Calculated properties

compound, space group, system, functional, longitudinal speed of sound in a polycrystal [km/s], transverse speed of sound in a polycrystal [km/s], elastic Debye temperature [K], observed
NbMo, "Cmmm, #65", -, PBEsol, 5.941, 2.902, 383.0, "Nb0.5Mo0.5 (alloy, bcc, Im-3m): Debye temperature = 380 K (calorimetric)"
titanium dioxide, "Pa-3, #205", lattice parameters set to SnO₂ values, PET-MAD-S 1.6+D3(BJ) (machine-learned potential), 7.523, 4.218, 629.2, "unstrained TiO2 (P42/mnm): transverse speed of sound = 5.14 km/s (Voigt-Reuss-Hill average of measured elastic constants); unstrained TiO2 (phase not stated): longitudinal speed of sound = 9.15 km/s (298 K); unstrained TiO2 (rutile, P42/mnm): Debye temperature = 780.1 K (298 K, from elastic constants, Hill average of single-crystal elastic constants, ultrasonic pulse)"
bcc Fe, Im-3m, at 2 GPa, MACE-MPA-0 (machine-learned potential), 6.566, 3.581, 522.5, "Fe (Im-3m) at ambient pressure: longitudinal speed of sound = 5.95 km/s (polycrystal, 295 K), transverse speed of sound = 3.325 km/s (298 K), Debye temperature = 453 K (calorimetric, fitted to heat capacity curve)"
Al₄PAs₃, "Amm2, #38", -, PBE, 6.181, 3.549, 413.6, -